Crystal	Space group	Case	experiment	Theory	Remark	Result
Sc2Zn2Sn intermetallic	P4/mbm, no. 127	-	-	HSE	-	N(E) within ~0.4 eV of EF 0.343 states/eV per atom
IrRhNiAl3	P3m1	neutral Ir vacancy, 36-atom cell	-	r²SCAN	-	N(E) within ~0.4 eV of EF 0.429 states/eV per atom
Ba5Sr5Mg2 intermetallic	C2/m, no. 12	neutral magnesium vacancy (V_Mg), 36-atom cell	-	HSE12	-	N(E) within ~0.4 eV of EF 1.073 states/eV per atom
WMo2CrC4 (tungsten molybdenum chromium carbide)	Pmm2, no. 25	-	-	vdW-DF-C09	-	N(E) within ~0.4 eV of EF 0.250 states/eV per atom
Hf3Co4Si4 (hafnium cobalt silicide)	Immm, no. 71	neutral cobalt vacancy (V_Co), 33-atom cell	-	HSE	-	N(E) within ~0.4 eV of EF 0.372 states/eV per atom
NbTa3C2N2	P3m1, no. 156	-	-	rSCAN	-	N(E) within ~0.4 eV of EF 0.541 states/eV per atom
γ-AlTi	-	iron atom occupying an aluminum lattice site (Fe_Al), 6.25% Fe	-	r²SCAN	doubtful: the cells may be in different spin or electronic states, so their differences needn't come from the stated change	N(E) within ~0.4 eV of EF 0.796 states/eV per atom
B2 PdCa	-	-	-	WC	-	N(E) within ~0.4 eV of EF 0.385 states/eV per atom
Bi2Te3-type In2Te3	-	-	-	DFT-LDA	-	N(E) within ~0.4 eV of EF 0.356 states/eV per atom
Ti2Mo2AlC3 (titanium molybdenum aluminum carbide)	P3m1, no. 156	nitrogen atom occupying a carbon lattice site (N_C) (site 6 of 6), 16.7% N	-	vdW-DF2	-	N(E) within ~0.4 eV of EF 0.482 states/eV per atom
Cu2Pd4Ca3SrGe6	Cm, no. 8	-	-	GGA-PBEsol	-	N(E) within ~0.4 eV of EF 0.555 states/eV per atom; highest zone-center phonon frequency of the computed cell 265.5 cm^-1; excess enthalpy over a mechanical mixture of Amm2 Ca2Pd2CuGe3 and Amm2 Sr2Pd2CuGe3 2.430 meV atom⁻¹
Mg2CuAl intermetallic	P4mm, no. 99	-	-	AM05	-	N(E) within ~0.4 eV of EF 0.350 states/eV per atom
NbTi2Si2C5	P3m1	-	-	vdW-DF2	-	N(E) within ~0.4 eV of EF 0.332 states/eV per atom
YNi3Zn2 intermetallic	Cmmm, no. 65	-	-	r²SCAN	-	N(E) within ~0.4 eV of EF 0.585 states/eV per atom
L10 PtNi	P4/mmm, no. 123	sodium atom occupying a nickel lattice site (Na_Ni), 1 in 16	-	HISS	doubtful: the run may have ended in a false, metastable or unconverged electronic or spin state	N(E) within ~0.4 eV of EF 0.258 states/eV per atom; spin polarization near EF -23.21 %; cell spin magnetic moment 23.25 μB; highest spin moment of any atom 1.460 μB
Sc5ZrIn4 intermetallic	P4/mmm, no. 123	neutral antisite indium on the zirconium sublattice (In_Zr), 40-atom cell	-	r²SCAN	-	N(E) within ~0.4 eV of EF 0.825 states/eV per atom
La3Mo2WN6 (lanthanum molybdenum tungsten nitride)	C2/m, no. 12	-	-	HSE	-	N(E) within ~0.4 eV of EF 0.255 states/eV per atom; G_VRH 123.3 GPa; E_VRH 306.6 GPa; polycrystalline Poisson's ratio ν (Hill average) 0.243; longitudinal sound speed in the polycrystalline material 6.518 km s⁻¹; polycrystalline transverse sound velocity 3.800 km s⁻¹
Ba4BiP	P4/mmm	neutral Bi-on-Ba antisite, 24-atom cell	-	WC	-	N(E) within ~0.4 eV of EF 0.754 states/eV per atom
Nb6Ag3Hg	Amm2	-	-	r²SCAN	-	N(E) within ~0.4 eV of EF 0.569 states/eV per atom; G_VRH 57.56 GPa; E_VRH 153.0 GPa; excess enthalpy over a mechanical mixture of I4/mmm Nb3Ag2 and I4/mmm Nb3Hg2 -19.80 meV atom⁻¹; polycrystalline Poisson's ratio ν (Hill average) 0.329; longitudinal sound speed in the polycrystalline material 4.760 km s⁻¹
D019 InTi3	-	lead atom occupying an indium lattice site (Pb_In), 1 in 6	-	r²SCAN	-	N(E) within ~0.4 eV of EF 1.081 states/eV per atom
TaCo6Al intermetallic	P-6m2, no. 187	neutral interstitial hydrogen atom (H_i), 24-atom cell	-	GGA-PBEsol	-	N(E) within ~0.4 eV of EF 1.210 states/eV per atom; spin polarization near EF -39.66 %; cell spin magnetic moment 15.13 μB; highest spin moment of any atom 1.025 μB
PdIn2 intermetallic	I4/mcm, no. 140	neutral palladium vacancy (V_Pd), 24-atom cell	-	r²SCAN	-	N(E) within ~0.4 eV of EF 0.414 states/eV per atom
GaIn2Te2Se	I4mm, no. 107	-	-	GGA-PBEsol	-	N(E) within ~0.4 eV of EF 0.429 states/eV per atom
RuCoNiAl intermetallic	I-4m2, no. 119	neutral interstitial boron atom (B_i), 32-atom cell	-	r²SCAN	-	N(E) within ~0.4 eV of EF 0.686 states/eV per atom; spin polarization near EF -38.74 %; cell spin magnetic moment 27.26 μB; highest spin moment of any atom 1.959 μB
YHf5N6 (yttrium hafnium nitride)	C2/m, no. 12	neutral nitrogen self-interstitial (N_i), 36-atom cell	-	HSE	-	N(E) within ~0.4 eV of EF 0.195 states/eV per atom
Cr3Si (chromium silicide)	Pm-3n, no. 223	palladium atom occupying a chromium lattice site (Pd_Cr), 1 in 24	-	SOGGA	-	N(E) within ~0.4 eV of EF 0.778 states/eV per atom
Li5Tl2 intermetallic	R-3m, no. 166	neutral lithium vacancy (V_Li) (site 1 of 3), 28-atom cell	-	r2SCAN+D3(BJ)	-	N(E) within ~0.4 eV of EF 0.337 states/eV per atom
Zr3Hf3CN5	Pmm2, no. 25	oxygen atom occupying a nitrogen lattice site (O_N) (site 3 of 5), 1 in 10	-	r2SCAN+rVV10	-	N(E) within ~0.4 eV of EF 0.276 states/eV per atom
ZnV2O4 (zinc vanadium oxide)	P3m1, no. 156	-	ZnV2O4 (Fd-3m): ordered moment = 0.65 μB (for V, in the slightly tetragonal phase below 51 K, at 1.8 K, by neutron diffraction, on a powder)	r²SCAN	-	N(E) within ~0.4 eV of EF 0.383 states/eV per atom; spin polarization near EF 99.90 %; highest spin moment of any atom 1.704 μB
MnAl6	Cmcm	Si substituting for Al (site 2 of 3), 8.33% Si	-	DFT-LDA	-	N(E) within ~0.4 eV of EF 0.349 states/eV per atom
TaNbMoP3 (tantalum niobium molybdenum phosphide)	Cm, no. 8	neutral antisite molybdenum on the tantalum sublattice (Mo_Ta), 36-atom cell	-	GGA-PBEsol	-	N(E) within ~0.4 eV of EF 0.401 states/eV per atom
Ru4BeSn7 intermetallic	Cm, no. 8	close pair	-	HSE12s	-	N(E) within ~0.4 eV of EF 0.425 states/eV per atom